Calculated properties

Formula, Space group, Case, Functional, Calculated widest DOS gap near the Fermi level E_F [eV], Calculated energy of the lowest unoccupied state relative to the highest occupied state [eV], experimental value
cubic SrTiO3, Pm-3m, "In substituting for Ti, 25% In", PBE0, 3.992, 0.000, "undoped SrTiO3 (Pm-3m): band gap = 3.2 eV (powder, photoelectrochemical photocurrent spectrum)"
Zr3GeO8, No. 121, "vanadium dopant on a zirconium site (8-fold site), substitution level 1/6", BLYP, 0.903, 0.758, -